Calculated properties

* Na7NbSiSe8 (P-4, no. 81): G0W0 with the Bethe-Salpeter equation (from r2SCAN) theoretical optical gap by G0W0 and the Bethe-Salpeter equation 2.48 eV, energy of the lowest direct exciton by G0W0 and the Bethe-Salpeter equation 2.54 eV, theoretical binding energy of the exciton that the optical gap counts 0.85 eV
* InSeI (P3m1, no. 156): r2SCAN+rVV10 volume 34.4 Å³/atom; vs lab value: InSeI (I41/a): volume 36.45 Å³/atom (diffraction)
* Ni4CuAl8 (R-3m): r2SCAN meta-GGA density 4.68 g/cm³, energy above competing phases 18 meV/atom, cohesive energy 4.48 eV/atom, states at Fermi level 0.25 per eV per atom
* 1T-NiTe2 (P-3m1): r2SCAN meta-GGA mismatch between the filled Ni d states and copper's 0.44 eV